According to AFQMC on the volume (with the RPA's size correction), AgF6P (Fm-3m, no. 225) has a volume by AFQMC of 17.00 Å³ per atom and a correction by AFQMC to the volume of 2.8 %.
At the AFQMC on the volume (with the RPA's size correction and r2SCAN's curve) level, O2RbSc (P63/mmc, no. 194) shows a volume by AFQMC of 14.50 Å³ per atom and a bulk modulus by AFQMC of 106 GPa. In experiments on O2RbSc (P63/mmc), the volume is 14.63 Å³/atom (diffraction).
At the AFQMC on the volume (with the RPA's size correction and r2SCAN's curve) level, GaO3Si (P-31m, no. 162) shows a volume by AFQMC of 11.50 Å³ per atom and a bulk modulus by AFQMC of 159.6 GPa.
According to AFQMC on the volume (with the RPA's size correction and r2SCAN's curve), GeO6Si2 (C2/c, no. 15) has a volume by AFQMC of 13.71 Å³ per atom.
At the AFQMC on the volume (with the RPA's size correction) level, InAsO3 (Pnma) shows a volume by AFQMC of 12.34 Å³ per atom, a correction by AFQMC to the volume of -1.4 % and a bulk modulus by AFQMC of 131.8 GPa.
At the AFQMC on the volume (with the RPA's size correction) level, S4SnZn2 (I-4, no. 82) shows a volume by AFQMC of 22.03 Å³ per atom, a correction by AFQMC to the volume of -1.7 % and a bulk modulus by AFQMC of 45.1 GPa.
At the AFQMC on the volume (with the RPA's size correction) level, BeN4Si2Zn (Pc, no. 7) shows a volume by AFQMC of 9.35 Å³ per atom, a correction by AFQMC to the volume of 0.5 % and a bulk modulus by AFQMC of 213 GPa.
According to AFQMC on the volume (with the RPA's size correction), scheelite O4SrW (I41/a, no. 88) has a volume by AFQMC of 14.49 Å³ per atom and a correction by AFQMC to the volume of -1.2 %.